PET-OMAD-S+D3(BJ) (machine-learned potential) gives Al2 Ca1 S4 (Fd-3m) a mean atomic volume of 20 Å³ per atom.

rev-vdW-DF2 gives Hf1 S4 V1 (P-3m1) (-2.4% (0001) biaxial strain) a strain perpendicular to the (0001) plane of 1.091 %.

WC gives Lu1 Mn2 Si2 (I4/mmm) a density of states within about 0.2 eV of the Fermi energy of 0.569 states/eV per atom, a spin polarisation of the electronic states near the Fermi level of -4.93 % and a maximum local spin moment of 1.883 μB.

MACE-MPA-0 (machine-learned potential) predicts that HfTaB2 (P4/mmm) has a ΔEf of -0.6 eV/atom.

r2SCAN meta-GGA gives Al2 O3 (R3m) (-3% (0001) biaxial strain) (remark: without LO-TO splitting) an ω_max(Γ) of 1008 cm-1. In the lab, unstrained Al2 O3 (corundum, R-3c) shows a highest zone-centre phonon of 751 cm⁻¹ (ceramic, Raman backscattering).

r2SCAN meta-GGA gives Ba3Re2NiO9 (P63/mmc) a net magnetization of 0.3 μB/atom.

GFN1-xTB (tight binding) gives Sn3Si2 (R3m) a lowest optical phonon frequency at Γ (imaginary shown as negative) of 17.99 cm-1.

HSEsol predicts that Mo2 S1 Te3 (P-3m1) (remark: doubtful: the smearing may have much effect on the result) has a calculated minimum direct band gap of 0.190 eV.

DFT (PBE) gives B2 RuAl (Pm-3m) (+2% biaxial strain in the (111) plane) a mean atomic volume of 14 Å³ per atom. Experimentally, unstrained RuAl (Pm-3m) has a volume of 13.39 Å³/atom (diffraction).

MACE-MPA-0 (machine-learned potential) gives H1 Li1 (Fm-3m) (under uniaxial strain of -1.5% in the [110] direction) (remark: without LO-TO splitting) an ω_max(Γ) of 699 cm-1. As measured, unstrained H1 Li1 (Fm-3m) has a highest zone-centre phonon of 592 cm⁻¹ (zone-centre TO phonon).

PBE0@PBE gives As2 O7 Zn2 (C2/m) (+1.5% (100) biaxial strain) a calculated band-gap energy of 4.4 eV.

rSCAN gives Au2 Pd1 Pt1 (P2/m) (remark: doubtful) a density of states within about 0.4 eV of the Fermi energy of 0.572 states/eV per atom.

SevenNet-0 (machine-learned potential) predicts that O6 Ti1 Zn2 Zr1 (R3) has a lowest optical phonon frequency at Γ (imaginary shown as negative) of 66.76 cm-1.

DFT (PBE) predicts that Si2 Ti1 Zr1 (Pmc21) (under uniaxial strain of +1% in the [001] direction) has a density of states within about 0.2 eV of the Fermi energy of 0.298 states/eV per atom.

DFT (PBEsol) gives a freestanding sheet of Ga1 In1 Se2 a cell length a of 3.868 Å, a unit-cell parameter b of 6.733 Å, a mean NN distance of 2.513 Å, a vertical height h between the lowest and highest atoms of 5.292 Å, a shortest Ga–neighbor distance in the first coordination shell of 2.471 Å and a distance from Ga to its farthest first-shell neighbor of 2.489 Å.

DFT (PBE) predicts that O8 Si3 W1 (C2/m) has a lowest optical phonon frequency at Γ (imaginary shown as negative) of 169.2 cm-1.

DFT-LDA predicts that Bi3 Sn5 (R3m) has a mean atomic volume of 30 Å³ per atom.

HSE06@PBE gives O2 Zr1 (Pca21) (+1% (001) biaxial strain) a calculated band-gap energy of 5.9 eV. Measurements on unstrained O2 Zr1 (P21/c) find a band gap of 5.5 eV.

r2SCAN meta-GGA predicts that a sheet of HfSe2 (on the lattice of HfS2) has an ionization potential of 5.6 eV.

DFT (PBE) predicts that Hf2Zr2C3N (R-3m) (+1.6% biaxial strain in the (10-10) plane) has a density of states within about 0.2 eV of the Fermi energy of 0.176 states/eV per atom, an energy relative to the unstrained structure of 10.21 meV per atom and an average in-plane stress (σxx + σyy)/2 (tensile > 0) of 7.986 GPa.

DFT (PBEsol) gives Co1 Ru1 Si2 (P4/mmm) (P = 3 GPa) a change in cell volume of -1.149 %.

DFT (PBE) predicts that ScPb2NbO6 (Amm2) (-3% biaxial strain in the (100) plane) (remark: doubtful) has a harmonic mean of the directional hole effective masses of 0.623 m_0.

DFT (PBE) predicts that Br6 K1 Rb1 Se1 (P4/nmm) has an electron effective mass m* of 0.41 m_0.

PET-OMAD-S (machine-learned potential) predicts that CdS (P63/mmc) has a bulk modulus B of 78 GPa. In the lab, CdS (P63mc) shows a bulk modulus of 61.5 GPa.

PBE+D3(BJ) predicts that Al1 As1 B1 N1 (P-6m2) has a cell length a of 3.257 Å, a lattice parameter c of 6.483 Å, a mass density of 3.532 g/cm³, a mean NN distance of 1.881 Å, a shortest B–neighbor distance in the first coordination shell of 1.881 Å and a distance from B to its farthest first-shell neighbor of 1.881 Å.

DFT (PBEsol) gives SnGe3Si2P8 (Pm) a mass density of 3.532 g/cm³, a mean NN distance of 2.296 Å, a cell length a of 9.688 Å, a unit-cell parameter b of 3.626 Å, a lattice parameter c of 9.808 Å and an interaxial angle β in the conventional cell of 119.1 °.

AM05 predicts that Al5 In1 Sb6 (P31m) (-2.4% (10-10) biaxial strain) has an electron effective mass m* of 0.15 m_0.

DFT (PBEsol) gives CuGaAsCl (Cc) (+0.75% uniaxial strain along [010]) a calculated minimum direct band gap of 0.394 eV.

r2SCAN meta-GGA predicts that ThRu2 (Fd-3m) (+1% biaxial strain in the (001) plane) has a lowest optical phonon frequency at Γ (imaginary shown as negative) of 21.15 cm-1.

SevenNet-0 (machine-learned potential) predicts that Cu1 Pt1 (P-6m2) has a ΔEf of -0.2 eV/atom.

GFN1-xTB (tight binding) gives Ga3 In1 O6 (R3) (+3% (0001) biaxial strain) an energy relative to the unstrained structure of 15.42 meV per atom and an average in-plane stress (σxx + σyy)/2 (tensile > 0) of 7.147 GPa.

DFT (PBEsol) predicts that Hf2 Mo1 O8 Ti1 (Pm) (remark: not the ground state) has a net magnetization of 0.2 μB/atom.